B8 iron(II) oxide in #194 by GGA-PBE => volume per atom 9.6 Å^3/atom; vs experimental value: FeO (R-3m): volume = 10.07 Å³/atom (8 K, diffraction)